Calculated properties

At the hybrid DFT (HSE06) level, Cs4BeP2 (R-3m) shows a calculated minimum direct band gap of 1.992 eV, a directional harmonic mean hole mass ⟨1/m_h*⟩⁻¹ of 1.254 m_e, a Hill-averaged shear modulus G_H of 6.69 GPa, a Young's modulus (Voigt–Reuss–Hill average) of 17.41 GPa, an elastic tensor component C11 of 24.60 GPa and an elastic tensor component C12 of 11.96 GPa.

According to evGW0@r²SCAN, Be2AsN3 (Cmc21) has a calculated minimum direct band gap of 5.806 eV.

According to hybrid DFT (HSE06), K4IBrCl2F4 (Amm2) (-3% biaxial strain in the (001) plane) has a calculated minimum direct band gap of 3.297 eV.

At the DFT (r2SCAN) level, NaMgP (R-3m) (on the lattice of NaMgAs) shows a calculated minimum direct band gap of 1.897 eV.

According to hybrid DFT (HSE06), BNbO4 (F-43m) has a calculated minimum direct band gap of 6.487 eV.

At the HLE16 level, ordered Mg0.5Zn0.5O (P-4m2) (at 5 GPa) shows a calculated minimum direct band gap of 4.127 eV. In the lab, Mg0.5Zn0.5O (alloy, P63mc) shows a band gap of 4.5 eV (film).

At the r²SCAN+D4 level, Sr2ThAg2S5 (C2/m) shows a calculated minimum direct band gap of 1.691 eV.

According to hybrid DFT (HSE06), In4AsPSb2 (Cm) (+1.2% shear strain between [010] and [100]) has a calculated minimum direct band gap of 0.311 eV, an elastic strain energy of 0.305 meV per atom and a τ of 0.266 GPa.

At the PBEsol+D3(BJ) level, Sr4In6O12Te (I-43m) shows a calculated minimum direct band gap of 1.109 eV.

According to HISS, NaGaH4 (F-43m) has a calculated minimum direct band gap of 6.322 eV, a directional harmonic mean hole mass ⟨1/m_h*⟩⁻¹ of 0.809 m_e, a Hill-averaged shear modulus G_H of 2.92 GPa, a Young's modulus (Voigt–Reuss–Hill average) of 8.17 GPa, an elastic tensor component C11 of 19.48 GPa and an elastic tensor component C12 of 10.18 GPa.

According to DD-r²SCANH, RaSnO3 (Pm-3m) has a calculated minimum direct band gap of 3.144 eV.

According to DFT (LDA), BiSbAlS4Cl (Cm) (on the lattice of BiSbAlS4Br) has a calculated minimum direct band gap of 1.563 eV.